Computed values

r²SCAN gives chalcopyrite ZnSnAs2 an atomic volume of 25.3 Å³/atom. As measured, it has a volume of 25.04 Å³/atom (diffraction).
optB86b-vdW gives V2Mo (Fmmm) an atomic volume of 13.9 Å³/atom.
r2SCAN+rVV10 gives ordered WSe0.5STe0.5 (Cm) (+0.5% uniaxial strain along [001]) a theoretical band gap of 0.54 eV.
GGA-PBEsol predicts that ZrMoSi (P-62m) has a formation enthalpy of -0.69 eV/atom.
DFT-LDA predicts that Cs3ReO4 (I-42m) has a formation enthalpy of -1.90 eV/atom.
HSE gives CaPdCuP2 (I-4m2) a theoretical band gap of 0.00 eV.
GGA-PBEsol gives ScRhCd4 (F-43m) (remark: doubtful: the gap is so narrow that the bands may be crossed or inverted) a theoretical band gap of 0.11 eV.
r²SCAN predicts that Ru7Rh2 (P-31m) has a crystallographic density D_x of 12.41 g cm⁻³, an average nearest-neighbor distance ⟨d_NN⟩ of 2.644 Å, an a of 4.634 Å, a unit-cell parameter c of 6.571 Å and a ⟨d⟩ from the Ru site to its 12 NNs of 2.674 Å.
PET-MAD-S 1.6 (machine-learned potential) gives wurtzite MgSe (+2.4% biaxial strain in the (10-10) plane) a directionally averaged lattice thermal conductivity κ_L at 300 K of 22.87 W/m-K, a κ_ph(300 K) perpendicular to the c axis of 22.21 W/m-K, a c-axis lattice thermal conductivity at 300 K of 24.18 W/m-K and an isotropic average of the lattice thermal conductivity tensor at 300 K in the absence of isotopic disorder of 25.32 W/m-K.
GGA-PBEsol predicts that ordered Sc0.6In0.4N (Immm) (remark: doubtful) has a mean clamped-ion dielectric constant of 9.533 and a zero-frequency electronic refractive index (directional average) of 3.087.
rev-vdW-DF2 predicts that HfTa2 (P-6m2) (on the lattice of HfZr2) has a theoretical band gap of 0.00 eV.
BLYP gives MnPtCu2 (I4/mmm) (remark: doubtful: it includes the strain energy of another functional's geometry) a formation enthalpy of -0.16 eV/atom.
DFT-LDA gives PtVTe3S (P3m1) (remark: doubtful: it includes the strain energy of another functional's geometry) a formation enthalpy of -0.37 eV/atom.
r²SCAN gives Cu5InTe (P4/mmm) a crystallographic density D_x of 8.378 g cm⁻³, an average nearest-neighbor distance ⟨d_NN⟩ of 2.687 Å, an a of 3.835 Å, a unit-cell parameter c of 7.547 Å and a mean first-shell distance at the Cu site of 2.697 Å.
GGA-PBEsol predicts that TmBi2Se4Br (P4/mmm) has a lowest zone-centre optic mode frequency (negative when imaginary) of -44.05 cm^-1.
mBEEF gives LaAuGa3 (I4mm) an atomic volume of 20.2 Å³/atom.